Calculated properties

We ran DFT-PBEsol on ordered Ga0.25Al0.75N (space group No. 8) (-2.25% biaxial strain in the (001) plane) (remark: doubtful) and found that its strain energy is 13.67 meV per atom.

When CuAu-I Al0.5In0.5As (+0.8% uniaxial strain along [110]) is calculated with GLLB-SC, the conduction-band effective mass is 0.09 m_0.

When tetragonal rutile tin dioxide (-1.5% uniaxial strain along [001]) is calculated with DFT-PBEsol (remark: doubtful), the reciprocal of the direction-averaged inverse hole effective mass is 1.390 m_0.

We ran DFT-PBEsol on SnPb3Te4 (space group No. 123) and found that its calculated minimum direct band gap is 0.311 eV.

When tungsten dinitride (WN2) (space group No. 194) (-1.2% uniaxial strain along [0001]) is calculated with PBE0@PBE, the calculated bandgap is 2.7 eV.

We ran PBEsol0 on wurtzite GaN (space group P63mc) and found that its calculated minimum direct band gap is 3.407 eV. Experimentally, it has a band gap of 3.44 eV (wurtzite, 300 K).

When NiRuGe2 (space group No. 4) (+1.5% biaxial strain in the (010) plane) is calculated with AM05, the electronic DOS g(EF) is 0.159 states/eV per atom.

When GaAlO3 (space group R3c) (-1.5% biaxial strain in the (10-10) plane) is calculated with DFT-PBE, the calculated minimum direct band gap is 4.159 eV. In experiments on GaAlO3 (alloy, R-3c), the band gap is 6.45 eV (film, XPS energy-loss onset).

When Zn2PH (space group No. 187) (at 2 GPa) is calculated with DFT-PBEsol, the density of states within about 0.2 eV of the Fermi energy is 0.076 states/eV per atom.

When IrNi3GeSi3 (space group Pm) (-1.5% biaxial strain in the (001) plane) is calculated with PET-MAD-S 1.6 (machine-learned potential), the atomic volume is 13 Å3/atom.

When Cr2Li4Na2O7 (space group No. 5) is calculated with DFT-r2SCAN, the max. atomic spin moment ms is 2.090 Bohr magnetons.

We ran DFT-r2SCAN on Mo3W2NbC6 (space group No. 156) (+3% uniaxial strain along [11-20]) and found that its atomic volume is 11 Å3/atom.

When PbHgTe2 (space group R-3m) (at 1 GPa) is calculated with DFT-PBE, the density of states within about 0.2 eV of the Fermi energy is 0.353 states/eV per atom and the Fermi-surface average of vF is 6.398 10⁵ m/s.

We ran r2SCAN+rVV10 on TiAsCl (space group P3m1) (+3% biaxial strain in the (0001) plane) and found that its strain energy is 13.63 meV per atom and its mean in-plane stress σ∥ (positive = tensile) is 3.351 GPa.

We ran DFT-r2SCAN on VTi3O8 (space group No. 115) (+3% uniaxial strain along [001]) and found that its magnetic moment per atom is 0.1 μB per atom.

When SnGeTe2 (space group C2/m) (+1.5% biaxial strain in the (100) plane, other dimensions held) is calculated with DFT-r2SCAN, the calculated bandgap is 0.3 eV.

When yttrium hexaboride (YB6) (space group No. 221) (+2.25% biaxial strain in the (111) plane) is calculated with DFT-r2SCAN, the calculated bandgap is 0.0 eV.

We ran PET-OMat-S+D3(BJ) (machine-learned potential) on Sr2HfZrO6 (space group P4/mmm) and found that its atomic volume is 14 Å3/atom.

When ordered Sn0.25Si0.75C (space group No. 156) (+2% biaxial strain in the (0001) plane) is calculated with PET-OMat-S (machine-learned potential), the strain energy is 12.27 meV per atom and the mean in-plane stress σ∥ (positive = tensile) is 8.011 GPa.

We ran r2SCAN+D3(BJ) on wurtzite gallium antimonide (space group No. 186) (+3.38% shear strain between [1-100] and [11-20]) and found that its strain energy is 3.672 meV per atom and its σ_shear is 1.227 GPa.

When zinc oxide (ZnO) (space group No. 194) is calculated with DFT (LDA), the ΔHf is -1.4 eV/atom. In the lab, ZnO (zincite, P63mc) shows a formation enthalpy of -348.3 kJ/mol (298 K).

When Si5C3Ge2 (space group No. 44) is calculated with PET-MAD-S 1.6 (machine-learned potential) (remark: without LO-TO splitting), the ω_max(Γ) is 888 cm^-1.

When Ge2BiGaSe5 (space group No. 156) is calculated with DFT (LDA), the density of states within about 0.2 eV of the Fermi energy is 0.309 states/eV per atom.

When MgZrO3 (space group Cm) (-2.4% biaxial strain in the (001) plane) is calculated with DFT-r2SCAN (remark: doubtful: the result may have an error that comes from the set-up or the analysis), the conduction-band effective mass is 1.60 m_0.